DFT results

La2CoPtO6 (P21/c), spins ferromagnetic; HSE; largest spin moment on one atom: 2.648 μB; vs lab value: La2CoPtO6 (monoclinic double perovskite, P21/c): ordered moment = 2.8 μB (for Co, 12 K, neutron powder diffraction)